Simulation summary

Mg₂HgZnS₄ in #8, at the lattice parameters of Cd₂HgZnS₄ / r2SCAN0 / calculated lowest direct band-gap energy E_dir: 3.094 eV
hexagonal LiO in P63/mmc, -1.5% biaxial strain in the (10-10) plane / SCAN / calculated lowest direct band-gap energy E_dir: 3.134 eV [observed: unstrained LiO (P63/mmc): optical gap = 3.0 eV (powder, 295 K, UV/Vis diffuse reflectance)]
AlGaN2 in P3m1 / SCAN / calculated lowest direct band-gap energy E_dir: 3.333 eV
Sr₃PbS₄ in #123, at the lattice parameters of Sr₃CaS₄ / GW (G0W0@r2SCAN) / calculated lowest direct band-gap energy E_dir: 2.226 eV
Mg₂ZrTiNi₄Bi₄ in #82 / r²SCAN / calculated lowest direct band-gap energy E_dir: 0.377 eV
SnF₂ in #129 / HISS / calculated lowest direct band-gap energy E_dir: 4.455 eV
3R-MoSe2 in R3m, +1% uniaxial strain along [0001] / HSE06+D3 / calculated lowest direct band-gap energy E_dir: 2.045 eV / hole eff. mass (directional harmonic avg.): 0.911 m_e [observed: MoSe2 (phase not stated): hole mass = 0.67 m_e (monolayer, spin-resolved, lighter of two spin-split valence bands); unstrained MoSe2 (P63/mmc): smallest direct gap = 1.47 eV (single crystal, optical absorption)]
C₉H₈BrNO in #2, under 2 GPa pressure / HSE06+D3(BJ) / calculated lowest direct band-gap energy E_dir: 4.006 eV
LaYScAlO₆ in #146, +0.8% (0001) biaxial strain / HSE06 / calculated lowest direct band-gap energy E_dir: 6.084 eV
CrRuP in #62 / HSE06 / calculated lowest direct band-gap energy E_dir: 0.555 eV / highest spin moment of any atom: 3.452 μB / median optical transition energy: 2.406 eV
C₅OsSe₅ in #15, at the lattice parameters of C₅FeSe₅ / r²SCAN / calculated lowest direct band-gap energy E_dir: 1.326 eV
MgIn2Se4 in P-42m / SCAN / calculated lowest direct band-gap energy E_dir: 1.523 eV
Cs₄Au₂AsP in #38 / PBEsol / calculated lowest direct band-gap energy E_dir: 0.821 eV
spinel-type Li₂MoO₄ / PBEsol / calculated lowest direct band-gap energy E_dir: 3.975 eV
CH₇Ga₃O in #2 / rVV10 / calculated lowest direct band-gap energy E_dir: 2.643 eV
Ti2N2S in Cmc21, +2% uniaxial strain along [001] / LDA / calculated lowest direct band-gap energy E_dir: 1.301 eV